cubic O3SrTi in Pm-3m; DFT-PBE; energy of formation: -3.1 eV/atom; vs experiment: formation enthalpy -1671 kJ/mol (298 K, Kubaschewski's thermochemical tables)